First-principles data

Crystal & Space group & Case & Functional & Result & lab value \\
\hline
NbTi4N5 & R-3m & - & AM05 & mean density of states in a window of roughly ±0.2 eV centred on E_F 0.432 states/eV per atom & - \\
Ge9Si & I-4m2 & - & GFN1-xTB (tight binding) & elastic stiffness coefficient c44 40.55 GPa; Poisson's ratio (Voigt–Reuss–Hill average) 0.287; empirically estimated Vickers hardness 5.155 GPa; v_L (polycrystal) 4.936 km/s; transverse sound velocity v_t of the polycrystalline aggregate 2.698 km/s; Debye temperature from elastic constants 310.0 K & - \\
Fe4CoO5 & I4/mmm & - & AM05 & computed VBM–CBM gap 0.00 eV & - \\
Ba2H3NO6 & P-62m & +3.6% (0001) biaxial strain & WC & computed VBM–CBM gap 2.78 eV & - \\
Ca4ZnO5 & I4/mmm & uniaxial ε_[001] = +3%, ε_⊥ = 0 & PET-MAD-S 1.6+D3(BJ) (machine-learned potential) & energy relative to the unstrained structure 7.696 meV atom⁻¹; axial stress under uniaxial loading (tensile positive) 5.992 GPa & - \\
Cu2AuIn2 & P3m1 & +2% biaxial strain in the (10-10) plane, other dimensions held & PBEsol & average nearest-neighbor distance ⟨d_NN⟩ 2.626 Å; shortest In–neighbor distance in the first coordination shell 2.552 Å; distance from In to its farthest first-shell neighbor 3.002 Å & - \\
HfZrS4 & C2/m & C2/m ordering, 67% unlike pairs & PET-OMat-S+D3(BJ) (machine-learned potential) & mean atomic volume 21.7 Å^3/atom & - \\
trigonal Te & P3_221 & - & PBE & mean atomic volume 34.7 Å^3/atom & volume 34.00 Å³/atom (diffraction) \\
MnFe2Co9 & P4/mmm & - & PBEsol & net magnetic moment μ 1.77 μ_B/atom & - \\
HfSnO4 & Cmmm & - & LDA & E_f -2.94 eV/atom & - \\
Mn3WP2As2 & Pm & +3.6% equibiaxial strain in (001), other strain components zero & LDA & mean density of states in a window of roughly ±0.2 eV centred on E_F 0.563 states/eV per atom; spin polarisation of the electronic states near the Fermi level -22.03 %; largest local magnetic moment (spin contribution) 2.072 μ_B & - \\
Cr4CN3 & Pm-3m & pressure: 7.5 GPa & PET-OMat-S (machine-learned potential) & v_L (polycrystal) 7.992 km/s; transverse sound velocity v_t of the polycrystalline aggregate 4.292 km/s; Debye temperature from elastic constants 698.2 K & - \\